Computed values

## BiCu [P63/mmc]
PBE results
remark: without LO-TO splitting
highest phonon wavenumber at q = 0 (without LO–TO splitting): 186 cm-1

## Al2 B1 Ga1 N4 [Pm]
r2SCAN results
remark: without LO-TO splitting
highest phonon wavenumber at q = 0 (without LO–TO splitting): 924 cm-1

## Ge1 O4 Sn1 [P21/c], +1.6% biaxial strain in the (001) plane
rigid-ion Morse (force field) results
remark: without LO-TO splitting
highest phonon wavenumber at q = 0 (without LO–TO splitting): 885 cm-1

## RbCuTiN2 [P-4m2]
PET-OMAD-S (machine-learned potential) results
remark: without LO-TO splitting
highest phonon wavenumber at q = 0 (without LO–TO splitting): 540 cm-1

## MnMoN2 [P-6m2]
MACE-MPA-0 (machine-learned potential) results
remark: not the ground state; without LO-TO splitting
highest phonon wavenumber at q = 0 (without LO–TO splitting): 525 cm-1

## zincblende mercury(II) telluride, +0.8% uniaxial strain along [110]
MACE-MPA-0 (machine-learned potential) results
remark: without LO-TO splitting
highest phonon wavenumber at q = 0 (without LO–TO splitting): 96 cm-1
measured: HgTe (zinc blende, F-43m): highest zone-centre phonon = 116 cm⁻¹ (film, 1.5 K, resonant Raman scattering)

## barium strontium tin oxide Ba2SrSn3O9 [P4/mmm]
SevenNet-0 (machine-learned potential) results
remark: without LO-TO splitting
highest phonon wavenumber at q = 0 (without LO–TO splitting): 691 cm-1

## bismuth oxyselenide [I4/mmm], +0.8% biaxial strain in the (001) plane
PBEsol results
remark: without LO-TO splitting
highest phonon wavenumber at q = 0 (without LO–TO splitting): 423 cm-1

## intermetallic Ru2CoNi [P-6m2]
SevenNet-0 (machine-learned potential) results
remark: without LO-TO splitting
highest phonon wavenumber at q = 0 (without LO–TO splitting): 298 cm-1

## rock-salt ZnO [Fm-3m]
SevenNet-l3i5+D3(BJ) (machine-learned potential) results
remark: without LO-TO splitting
highest phonon wavenumber at q = 0 (without LO–TO splitting): 220 cm-1
measured: ZnO (P63mc): highest zone-centre phonon = 552 cm⁻¹ (the silent B1 mode, at 10 K, by inelastic neutron scattering, on a single crystal)

## graphite (C) [P63/mmc], +3% biaxial strain in the (0001) plane
rVV10 results
remark: without LO-TO splitting
highest phonon wavenumber at q = 0 (without LO–TO splitting): 1357 cm-1
measured: unstrained C (hexagonal graphite, P63/mmc): highest zone-centre phonon = 1588 cm⁻¹ (infrared spectroscopy)

## BST 50/50 [Amm2]
SevenNet-l3i5 (machine-learned potential) results
remark: without LO-TO splitting
highest phonon wavenumber at q = 0 (without LO–TO splitting): 685 cm-1

## indium gallium sulfide InGaS2 [P-3m1]
PBE+D3(BJ) results
remark: without LO-TO splitting
highest phonon wavenumber at q = 0 (without LO–TO splitting): 323 cm-1

## alpha-LiAlO2 [R-3m], +2% biaxial strain in the (0001) plane, other dimensions held
rigid-ion Morse (force field) results
remark: without LO-TO splitting
highest phonon wavenumber at q = 0 (without LO–TO splitting): 816 cm-1

## Ge1 Si1 [P-3m1], +1.5% biaxial strain in the (0001) plane
PET-OMAD-S (machine-learned potential) results
remark: without LO-TO splitting
highest phonon wavenumber at q = 0 (without LO–TO splitting): 461 cm-1
measured: Si0.5Ge0.5 (diamond-type random alloy, Fd-3m): highest zone-centre phonon = 490 cm⁻¹ (film, 300 K, Raman scattering)

## silver indium antimonide AgInSb2 [P-6m2]
MACE-MPA-0 (machine-learned potential) results
remark: without LO-TO splitting
highest phonon wavenumber at q = 0 (without LO–TO splitting): 130 cm-1